{"formula": "CoFeO(PO4)", "sg": "Pnma, no. 62", "xc": "r2SCAN+U", "bulk modulus B [GPa]": 152}
{"formula": "HfFeSi", "sg": "Pnma, no. 62", "xc": "r2SCAN meta-GGA", "bulk modulus B [GPa]": 165}
{"formula": "Zr4GaP", "sg": "P4/mcc", "xc": "r2SCAN meta-GGA", "bulk modulus B [GPa]": 126}
{"formula": "CuCdF4", "sg": "I4/mcm, no. 140", "xc": "r2SCAN+U", "bulk modulus B [GPa]": 104}
{"formula": "GdSF (gadolinium sulfofluoride)", "sg": "P4/nmm, no. 129", "xc": "r2SCAN meta-GGA", "bulk modulus B [GPa]": 111}
{"formula": "Zr4RhAg", "sg": "P4/mmm, no. 123", "xc": "r2SCAN meta-GGA", "bulk modulus B [GPa]": 122}
{"formula": "InSbSe", "sg": "Pm, no. 6", "xc": "r2SCAN meta-GGA", "bulk modulus B [GPa]": 16}
{"formula": "GdRu3B2", "sg": "P6/mmm, no. 191", "xc": "r2SCAN meta-GGA", "bulk modulus B [GPa]": 230}
{"formula": "Sr5Rh6O18", "sg": "Im-3", "xc": "r2SCAN meta-GGA", "bulk modulus B [GPa]": 112}
{"formula": "TlDy3Te2", "sg": "Immm, no. 71", "xc": "r2SCAN meta-GGA", "bulk modulus B [GPa]": 61}
{"formula": "ordered Hg0.4Cd0.4Zn0.2Te", "sg": "C2, no. 5", "xc": "r2SCAN meta-GGA", "bulk modulus B [GPa]": 42}
{"formula": "cristobalite-type boron orthophosphate", "sg": "I-4, no. 82", "xc": "r2SCAN meta-GGA", "bulk modulus B [GPa]": 64, "observed": "bulk modulus 56 GPa (powder, high-pressure X-ray diffraction)"}
{"formula": "antiperovskite Co3CuN", "xc": "r2SCAN meta-GGA", "bulk modulus B [GPa]": 214}
{"formula": "K2Ti4O9 (potassium tetratitanate)", "sg": "C2/m, no. 12", "xc": "r2SCAN meta-GGA", "bulk modulus B [GPa]": 78}
{"formula": "Ca8N5", "sg": "C2/m, no. 12", "xc": "r2SCAN meta-GGA", "bulk modulus B [GPa]": 51}
{"formula": "Sr3Cu2Si3", "sg": "Cmcm, no. 63", "xc": "r2SCAN meta-GGA", "bulk modulus B [GPa]": 55}
{"formula": "La2SnO", "sg": "P4/nmm", "xc": "r2SCAN meta-GGA", "bulk modulus B [GPa]": 68}
{"formula": "SrTl7", "sg": "Fm-3m, no. 225", "xc": "r2SCAN meta-GGA", "bulk modulus B [GPa]": 33}
{"formula": "ScTi", "sg": "Pbcm, no. 57", "xc": "r2SCAN meta-GGA", "bulk modulus B [GPa]": 67}
{"formula": "ordered Mg0.8Zn0.2Se", "sg": "Cmc21, no. 36", "xc": "r2SCAN+rVV10", "bulk modulus B [GPa]": 54}
{"formula": "Ce2FeRu3", "sg": "R-3m, no. 166", "xc": "r2SCAN meta-GGA", "bulk modulus B [GPa]": 143}
{"formula": "La3AgO", "sg": "Cmcm, no. 63", "xc": "r2SCAN+rVV10", "bulk modulus B [GPa]": 60}
{"formula": "Sr6MgSn(BO3)6", "sg": "R-3, no. 148", "xc": "r2SCAN meta-GGA", "bulk modulus B [GPa]": 88}
{"formula": "Cu2CdGeTe3S", "sg": "Cm, no. 8", "xc": "r2SCAN meta-GGA", "bulk modulus B [GPa]": 56}
{"formula": "Ba2SrSeO6", "sg": "Fm-3m, no. 225", "xc": "r2SCAN meta-GGA", "bulk modulus B [GPa]": 116}
{"formula": "CdIn4Sb4Se", "sg": "R3m, no. 160", "xc": "r2SCAN+rVV10", "bulk modulus B [GPa]": 46}
{"formula": "Sr3Ge2Sb4", "sg": "P21/c, no. 14", "xc": "r2SCAN+rVV10", "bulk modulus B [GPa]": 38}
{"formula": "Ba4SI3", "sg": "P2/c, no. 13", "xc": "DFT (PBEsol)", "bulk modulus B [GPa]": 29}
{"formula": "NiAs2O6", "sg": "P-31m, no. 162", "xc": "r2SCAN+U", "bulk modulus B [GPa]": 175}
{"formula": "Fe4Ti2O9", "sg": "P1", "xc": "r2SCAN+U", "bulk modulus B [GPa]": 191}
{"formula": "MgSc4S7", "sg": "Cm, no. 8", "xc": "r2SCAN+rVV10", "bulk modulus B [GPa]": 89}
{"formula": "Ti6SiN4", "sg": "Cmcm, no. 63", "xc": "r2SCAN meta-GGA", "bulk modulus B [GPa]": 222}